Computed values

1. Ba5V5O14 in P1: r2SCAN+U average volume per atom 14.1 Å3/atom
2. NaRaSc(BO3)2 in R-3: r²SCAN average volume per atom 13.1 Å3/atom
3. Ba2Ti13O22 in P2_1: r2SCAN+U average volume per atom 11.6 Å3/atom; vs lab value: Ba2Ti13O22 (Cmce): volume = 11.20 Å³/atom (diffraction)
4. cubic Pu3Ga: r²SCAN average volume per atom 24.5 Å3/atom
5. Hf4Mn3Cu in Pmmm: r²SCAN average volume per atom 17.3 Å3/atom
6. Zr3RuRh2Ga3 in P-62m: r²SCAN average volume per atom 16.8 Å3/atom
7. Sc5Rh4In in P4/mmm: r²SCAN average volume per atom 17.7 Å3/atom
8. K2Cu2PuSe4 in C2/m: r2SCAN+rVV10 average volume per atom 24.4 Å3/atom